First-principles data

Compound	Symmetry	Method	Remark	ΔH_f [eV/atom]	experimental value
In6GaN2Sb5	R3m	r2SCAN meta-GGA	-	0.14	-
Mn5Ni6Si	Immm	DFT (PBEsol)	-	-0.10	-
SnZn4S3Se2	Imm2	WC	doubtful: it includes the strain energy of another functional's geometry	-0.58	-
Ba3La6CoNi2	P-31m	DFT (PBEsol)	-	-0.07	-
InAs	P-6m2	AM05	-	0.25	InAs (zincblende, F-43m): formation enthalpy -57.7 kJ/mol (300 K)
CuSnGeO5	C2/c	r2SCAN meta-GGA	-	-1.51	-
SrHOCl	P63mc	DFT (PBEsol)	-	-2.20	-
SrPbW2S8	I-4	HSE06 hybrid DFT	-	-0.68	-
MgCd3Hf4Bi4	Amm2	PET-OMat-S (machine-learned potential)	-	-0.11	-
Sr2MgBN3	P4/mmm	BEEF-vdW	-	-0.80	-
Sb3SeS	Cmcm	r2SCAN+D3(BJ)	-	0.09	-
NaTaO3	Cmcm	DFT (PBEsol)	-	-2.73	NaTaO3 (orthorhombic perovskite, Pnma): formation enthalpy -1378 kJ/mol (powder, 298 K, oxide melt solution calorimetry with thermochemical cycle)
W3PtS6Se2	P3m1	r2SCAN+rVV10	-	-0.52	-
HgIrF6	R-3	SevenNet-0 (machine-learned potential)	-	-1.44	-
ZrFe2Sb	P63/mmc	DFT (PBEsol)	not the ground state	-0.26	-
InGa6As5Bi2	Imm2	r2SCAN meta-GGA	-	-0.27	-
NbSb	P213	PET-OMat-S (machine-learned potential)	-	-0.21	-
Ni2AuAl	P4/mmm	MACE-MPA-0 (machine-learned potential)	-	-0.33	-
PdCo3B2	Fmm2	SOGGA	doubtful: it includes the strain energy of another functional's geometry	-0.17	-
Sc2S2Se	R-3m	RPA@r2SCAN	-	-2.07	-
YCoZn4	F-43m	MACE-MPA-0 (machine-learned potential)	-	-0.18	-
C4H6Te4	P21/c	r2SCAN+rVV10	-	0.21	-
HfV3Pb2C2	P3m1	GAM	doubtful: it includes the strain energy of another functional's geometry	0.10	-
InGa3Al4As8	C2	r2SCAN meta-GGA	-	-0.52	-